Computed values

CsFrH2Pt (P4/nmm), (4+4) SL
functional: DFT-r2SCAN
remark: doubtful
hole eff. mass (directional harmonic avg.): 2.618 m_e

GeNa4O6Si (Cm), (1+1) SL
functional: DFT-HSE06
volumetric mass density: 2.976 g/cm^3
mean nearest-neighbor separation: 1.875 Å
length of lattice vector a: 6.169 Å
lattice constant b: 10.71 Å
unit cell dimension c: 4.878 Å
interaxial angle β in the conventional cell: 90.10 °

Zn3Co (I4/mmm)
functional: vdW-DF-cx
average DOS within approximately ±0.4 eV of the Fermi level: 0.647 states/eV per atom

SnHgSe2, sheet
functional: HSE06+D3(BJ)
remark: doubtful
electron affinity (EA): 4.25 eV

RuNiPt4 (Amm2)
functional: PET-OMat-S (machine-learned potential)
V/N: 14.7 Å^3/atom

Mo4Nb (I4/m)
functional: DFT-PBEsol
heat of formation: -0.07 eV per atom

CrFeCoRu (I-4m2), 3 + 3 superlattice
functional: MACE-MPA-0 (machine-learned potential)
V/N: 11.8 Å^3/atom

C2Ge2PbSn (Imm2), (1+1) SL
functional: DFT (LDA)
remark: doubtful: it includes the strain energy of another functional's geometry
heat of formation: 0.87 eV per atom

ZrGeO4 (zirconium orthogermanate) (Cmmm)
functional: MACE-MPA-0 (machine-learned potential)
V/N: 11.5 Å^3/atom
experiment: ZrGeO4 (I41/a): volume 10.41 Å³/atom (diffraction)

Fe2Ni2TaZn (P-4m2), (2+2) SL
functional: DFT-r2SCAN
remark: doubtful
V/N: 12.5 Å^3/atom

Cd2Ni3Pd3 (P-3m1), (2+2) SL
functional: DFT-HSE06
remark: doubtful: the run may have ended in a false, metastable or unconverged electronic or spin state
average DOS within approximately ±0.4 eV of the Fermi level: 0.321 states/eV per atom
spin polarization near the Fermi level: -21.04 %
largest on-site spin moment: 0.901 μB

GdLuO3 (P-3m1), 2 + 2 superlattice
functional: DFT-PBEsol
V/N: 13.2 Å^3/atom

Ba3STe2 (P-3m1)
functional: DFT-PBEsol
V/N: 38.4 Å^3/atom

SnPbSb2O4ICl (Cm), 2 + 2 superlattice
functional: MACE-MPA-0 (machine-learned potential)
G_VRH: 15.76 GPa
VRH-averaged elastic modulus E: 40.97 GPa
Poisson's ratio (Voigt–Reuss–Hill average): 0.300
longitudinal sound velocity vl (polycrystalline): 2.990 km/s
shear sound speed (polycrystalline): 1.599 km/s
Debye temperature ΘD from the average sound velocity: 191.4 K

Al2CoCuRu (P4mm), (1+1) SL
functional: DFT-r2SCAN
V/N: 12.3 Å^3/atom

MgZrNi4 (F-43m)
functional: PET-OMat-S (machine-learned potential)
V/N: 13.4 Å^3/atom